First-principles data

[DFT (PBE)] Hg₃SeTe₂ in Imm2: bulk modulus = 36 GPa
[MACE-MPA-0+D3(BJ) (machine-learned potential)] AlB₃N₃P in Cm: bulk modulus = 93 GPa
[MACE-MPA-0 (machine-learned potential)] cubic NbN: bulk modulus = 335 GPa; vs experiment: bulk modulus 319 GPa (on a polycrystal)
[SevenNet-l3i5 (machine-learned potential)] ordered LaSi₀.₅Ge₀.₅ in Pmn2₁: bulk modulus = 63 GPa
[PET-OMat-S (machine-learned potential)] W₃TaSi₈ in Immm: bulk modulus = 205 GPa
[DFT (PBE)] HfSi in Cmmm, with the lattice vectors of TiSi: bulk modulus = 244 GPa
[PET-OMat-S (machine-learned potential)] ordered AlAs₀.₈₇₅Sb₀.₁₂₅ in Pmm2: bulk modulus = 64 GPa
[MACE-MPA-0 (machine-learned potential)] CdHgBe₂S₄ in P3m1: bulk modulus = 62 GPa
[SevenNet-0+D3(BJ) (machine-learned potential)] Lu2AsPO8 in I-4m2: bulk modulus = 151 GPa
[r²SCAN+D3(BJ)] Cu₂InGaO₄ in P3̄m1: bulk modulus = 156 GPa
[DFT (PBE)] Zn₃SeTe₂ in P3m1: bulk modulus = 47 GPa
[rev-vdW-DF2] WO2 in R3m: bulk modulus = 109 GPa